Simulation summary

According to r2SCAN+D4, a neutral Zn vacancy (site 4 of 4) in HgZn4S4Se (space group Cm) (30-atom cell) (remark: doubtful: the moment doesn't fit the electron count, so bands are partly filled on this k-mesh) has a computed widest band gap in the vicinity of the Fermi level of 1.353 eV and a computed HOMO-LUMO gap of 0.000 eV.
At the HSEsol level, a neutral Au_i center in AuMnO3 (space group #11) (30 atoms per supercell) (remark: not the ground state) shows a computed widest band gap in the vicinity of the Fermi level of 1.312 eV, a computed HOMO-LUMO gap of 1.312 eV, a M_tot per cell of 25 μB and a maximum local spin moment of 4.140 μB.
At the mBEEF level, an As_Te center (site 2 of 3) in ordered Ba0.8Sr0.2Te (space group #166) (1-in-20 replacement) shows a computed widest band gap in the vicinity of the Fermi level of 1.741 eV and a computed HOMO-LUMO gap of 0.000 eV.
According to HISS, a Mo_Cr center in hexagonal chromium disilicide (1-in-9 replacement) has a computed widest band gap in the vicinity of the Fermi level of 1.708 eV and a computed HOMO-LUMO gap of 1.708 eV. Experiment gives undoped CrSi2 (C40, P6222) a band gap of 0.35 eV (single crystal).
According to BEEF-vdW, a neutral V_Na center (site 1 of 2) in Na3MoCl6 (sodium hexachloromolybdate(III)) (space group #163) (40 atoms per supercell) has a computed widest band gap in the vicinity of the Fermi level of 1.277 eV and a computed HOMO-LUMO gap of 0.000 eV.
At the HSE06 level, an Ir_Cd center in hexagonal cadmium monosulfide (1-in-18 replacement) shows a computed widest band gap in the vicinity of the Fermi level of 1.364 eV, a computed HOMO-LUMO gap of 1.364 eV, a M_tot per cell of 3 μB and a maximum local spin moment of 1.882 μB. Experimentally, undoped CdS (P63mc) has a band gap of 2.4 eV (bulk).
According to r2SCAN+SOC, Al24GeP15As4Sb4 (space group #8) has a computed widest band gap in the vicinity of the Fermi level of 0.857 eV and a computed HOMO-LUMO gap of 0.000 eV.
According to HSE06, a neutral V_S center (site 1 of 3) in Hg3Cd3S5Te (space group #8) (36 atoms per supercell) has a computed widest band gap in the vicinity of the Fermi level of 1.570 eV and a computed HOMO-LUMO gap of 1.570 eV.
At the CAM-B3LYP level, Cd4Mg2Se3Te3 (space group #8) shows a computed widest band gap in the vicinity of the Fermi level of 3.889 eV and a computed HOMO-LUMO gap of 3.889 eV.
At the LDA level, GeSe2 (space group Fdd2) shows a computed widest band gap in the vicinity of the Fermi level of 1.333 eV and a computed HOMO-LUMO gap of 1.333 eV. Experimentally, GeSe2 (amorphous) has an optical gap of 2.25 eV.
At the HSE06 level, a neutral As_Al center (site 1 of 3) in ordered In0.25Al0.75As0.25Sb0.75 (space group #1) (32 atoms per supercell) shows a computed widest band gap in the vicinity of the Fermi level of 0.542 eV and a computed HOMO-LUMO gap of 0.542 eV.
At the DD-RSH-CAM level, HfTi3O8 (space group Cm) shows a computed widest band gap in the vicinity of the Fermi level of 5.056 eV and a computed HOMO-LUMO gap of 5.056 eV.
At the HSE06 level, Ba2MgMoO6 (space group Fm-3m) shows a computed widest band gap in the vicinity of the Fermi level of 3.446 eV and a computed HOMO-LUMO gap of 3.446 eV. Measurements on it find a band gap of 2.7 eV (powder, diffuse reflectance).
According to GGA-PBEsol, a neutral Al vacancy in AlBN2 (space group P-4m2) (32-atom cell) (remark: doubtful) has a computed widest band gap in the vicinity of the Fermi level of 2.493 eV.
At the HSE06 level, spinel zinc gallium oxide shows a computed widest band gap in the vicinity of the Fermi level of 4.408 eV and a computed HOMO-LUMO gap of 4.408 eV.
According to DD-RSH-CAM, Ga substituting for W in WO3 (space group Pm-3m) (1 in 8) (remark: doubtful) has a computed widest band gap in the vicinity of the Fermi level of 0.647 eV, a M_tot per cell of 3 μB and a maximum local spin moment of 0.478 μB. Measurements on WO3 (P21/c) find a band gap of 2.6 eV (n-type).